When Ge (germanium) (at 3 GPa) is calculated with r2SCAN+D3(BJ), the atomic volume is 21.8 Å3/atom. In experiments on Ge (Fd-3m) at ambient pressure, the volume is 22.63 Å³/atom (298 K, diffraction).

When IrPt (Pm-3m) is calculated with PBEsol, the ΔE_f is 0.43 eV per atom.